DFT results

crystal & symmetry & method & remark & highest phonon wavenumber at q = 0 (without LO–TO splitting) [cm-1] & expt. \\
\hline
MgSiO3 & C2/m & rigid-ion Morse (force field) & without LO-TO splitting & 983 & MgSiO3 (R-3): highest zone-centre phonon 802 cm⁻¹ (powder, 293 K, Raman spectroscopy) \\
Mg3Zn2O5 & C2/m & MACE-MPA-0 (machine-learned potential) & without LO-TO splitting & 535 & - \\
Mg$_{3}$Cu$_{5}$ & Amm2, No. 38 & PET-MAD-S 1.6 (machine-learned potential) & without LO-TO splitting & 294 & - \\
Ga$_{2}$AlP$_{2}$As & P3m1, No. 156 & PET-MAD-S 1.6 (machine-learned potential) & without LO-TO splitting & 419 & - \\
Fe$_{2}$Ni$_{3}$Al$_{5}$ & C2/m, No. 12 & EAM (force field) & without LO-TO splitting & 312 & - \\
Ni$_{2}$Cu$_{3}$ & C2/m, No. 12 & PET-OMat-S (machine-learned potential) & without LO-TO splitting & 252 & - \\
ScZnAlO$_{4}$ & R3m, No. 160 & rigid-ion Morse (force field) & without LO-TO splitting & 795 & - \\
TaSiC$_{2}$ & P6$_{3}$mc, No. 186 & DFT-PBEsol & without LO-TO splitting & 711 & - \\